Simulation summary

- (10-10) MgHf2Ni4Al surface in P-3m1, t_film = 7.1 Å: N12 (remark: doubtful: it includes the strain energy of another functional's geometry) surface energy 2.40 J m-2
- Rb2ScSbTe4 in P2/m: r2SCAN meta-GGA (remark: doubtful) reciprocal of the direction-averaged inverse hole effective mass 0.567 m_e
- Zr2Cu2P3 in P-1, arsenic at the phosphorus position (next to 4 Cu and 3 Zr), on 1 of 12 sublattice sites: HISS density of states within about 0.4 eV of the Fermi energy 0.265 states/eV per atom
- MgHgZnS3 in C2, bismuth at the mercury position, on 1 of 5 sublattice sites: GGA-PBEsol (remark: doubtful: it relaxed to a cell whose proportions differ from the given one's by over 8%) energy of substitution 1.53 eV
- anorpiment (diarsenic trisulfide) in P-1, lead at the arsenic position (site 1 of 4), on 1 of 16 sublattice sites: rVV10 calculated widest DOS gap near the Fermi level E_F 1.555 eV, calculated gap between the highest occupied and lowest unoccupied levels 0.000 eV [measured: undoped As2S3 (amorphous): optical gap = 2.4 eV (298 K, Tauc gap, approximate, optical absorption)]
- ScAuAg in P4/mmm: HSE12s density of states within about 0.2 eV of the Fermi energy 0.285 states/eV per atom
- (100) LaPdGe2Si surface in I4mm, t_film = 6.7 Å: r2SCAN meta-GGA surface energy 0.93 J m-2
- (101) Co2TlSe2 surface in I4/mmm, t_film = 10.9 Å: DFT-LDA work function φ 4.64 eV
- yttrium monosilicide (YSi) in Cmcm: r²SCAN+D3(BJ) heat of formation -0.92 eV atom⁻¹
- orthorhombic Sb2Se3 in Pnma, sheet, 2 layers: HSE06@PBE IP 5.31 eV [measured: Sb2Se3 (orthorhombic, Pbnm setting, Pnma): ionisation energy = 5.13 eV ((100) face, XPS valence band edge and secondary electron cut-off)]
- (111) Tl2ReCl6 surface in Fm-3m, t_film = 16.9 Å: r2SCAN meta-GGA (remark: not the ground state) CBM depth below vacuum 4.56 eV
- SrCa2Zn9 in R-3m: GGA-PBEsol density of states within about 0.4 eV of the Fermi energy 0.411 states/eV per atom
- Nb2FeGa3 in P63/mmc: PET-OMat-S (machine-learned potential) (remark: without LO-TO splitting) maximum zone-center phonon frequency (no LO-TO splitting) 348 cm^-1
- (010) Sc6As5Se surface in C2/m, t_film = 11.5 Å: HSE06 hybrid DFT density of states within about 0.2 eV of the Fermi energy 0.232 states/eV per atom
- (10-10) FePt5 surface in P-62m, t_film = 4.1 Å: DFT-LDA calculated energy gap 0.00 eV
- (001) HfCrP surface in Pnma, t_film = 3.7 Å: vdW-DF-cx work function φ 3.73 eV